Computed values

rev-vdW-DF2 predicts that trigonal Sc2Ge2S5 (space group P-3m1) has a crystal density of 3.529 g/cm³, an avg. NN distance rNN of 2.598 Å, a cell parameter a of 3.762 Å, a c of 15.18 Å and an average first-shell bond length around the S site of 2.655 Å. PBE+U predicts that double perovskite Ca2WCrO6 has an E_form of -2.79 eV atom⁻¹. r²SCAN gives cubic strontium stannate (space group Pm-3m) an electron effective mass m* of 0.23 mₑ. bond-order (force field) predicts that trigonal Cd3SeTe2 (space group P3m1) (at a pressure of 1.5 GPa) has a lowest zone-center optical phonon frequency (negative if imaginary) of 36.13 cm-1. PBEsol predicts that monoclinic hafnium tungsten oxide (HfWO5) (space group Pm) (biaxial ε∥ = -2%, (010) plane) (remark: doubtful) has a computed band gap of 0.15 eV. PBEsol predicts that Ni3Sn2Bi2 (space group C2/m) (-1.5% biaxial strain in the (001) plane) has a cell parameter a of 12.23 Å, a cell length b of 4.024 Å, a c of 5.513 Å, a crystal density of 10.57 g/cm³, an avg. NN distance rNN of 2.605 Å and a shortest center-to-vertex distance in the Sn coordination polyhedron of 2.623 Å. LDA predicts that orthorhombic WMo2Al intermetallic (space group Ama2) (ε_[001] = -2.4%, uniaxial) has a computed band gap of 0.00 eV. PBE gives tetragonal WO2Te (space group P4/mmm) an E_form of -1.34 eV atom⁻¹. LDA predicts that a freestanding sheet of PtSSe (biaxial in-plane strain ε = +2%) has an ionization energy of 6.04 eV. LDA gives WMo3N4 (space group P3m1) a cell parameter a of 2.818 Å, a c of 22.55 Å, a crystal density of 11.30 g/cm³, an avg. NN distance rNN of 2.133 Å, a shortest center-to-vertex distance in the W coordination polyhedron of 2.109 Å and a longest W–neighbour distance in the first coordination sphere of 2.181 Å. PBEsol predicts that orthorhombic PtPdZn2 intermetallic (space group Pmmm) has an E_form of -0.57 eV atom⁻¹. HSE06 gives orthorhombic ordered GeS0.5Se0.5 (space group Pmc21) a computed band gap of 1.51 eV. Experiment gives GeS0.5Se0.5 (alloy, Pnma) a band gap of 1.28 eV (optical absorption). PBE+U gives triclinic rubidium cobalt nickel fluoride (Rb2CoNi3F10) (space group P-1) an E_form of -2.48 eV atom⁻¹. PET-OMat-S (machine-learned potential) gives cubic ZrAu intermetallic (space group Pm-3m) a mean atomic volume of 20.2 A^3/atom. PET-OMat-S (machine-learned potential) gives Hg3Se2Te (space group P3m1) a lowest zone-center optical phonon frequency (negative if imaginary) of 18.71 cm-1. PET-MAD-S 1.6 (machine-learned potential) predicts that TiSi (space group Pm-3m) has a mean atomic volume of 14.6 A^3/atom. GW (G0W0 from PBE) predicts that orthorhombic hafnium orthosilicate (space group Cmmm) has a computed band gap of 3.74 eV. In experiments on HfSiO4 (amorphous), the band gap is 6.0 eV. PBE gives BaCaGa4 (space group Pmmm) a mean atomic volume of 26.7 A^3/atom. PBE gives monoclinic ordered Hg0.25Zn0.75Te (space group Cm) an electron effective mass m* of 0.05 mₑ. PBEsol predicts that trigonal HgZn2SeTe2 (space group P3m1) (at a pressure of 2 GPa) has a cell parameter a of 4.237 Å, a c of 10.50 Å, a crystal density of 6.768 g/cm³, an avg. NN distance rNN of 2.568 Å, a shortest center-to-vertex distance in the Hg coordination polyhedron of 2.599 Å and a longest Hg–neighbour distance in the first coordination sphere of 2.735 Å. PBE gives tetragonal barium lead titanium oxide (BaPbTi2O6) (space group P4mm) an E_form of -2.67 eV atom⁻¹. PBE+D3(BJ) gives trigonal TaMoS3Se (space group P3m1) a cell parameter a of 3.257 Å, a c of 12.19 Å, a crystal density of 6.703 g/cm³, an avg. NN distance rNN of 2.455 Å, a shortest center-to-vertex distance in the Mo coordination polyhedron of 2.423 Å and a longest Mo–neighbour distance in the first coordination sphere of 2.424 Å. LDA gives cubic ordered KTa0.5Nb0.5O3 (space group Fm-3m) (at a pressure of 2.5 GPa) a cell parameter a of 7.889 Å, a crystal density of 6.062 g/cm³ and an avg. NN distance rNN of 2.134 Å. MACE-MPA-0 (machine-learned potential) predicts that YBi2O4Br (space group P4/mmm) has an E_form of -2.16 eV atom⁻¹.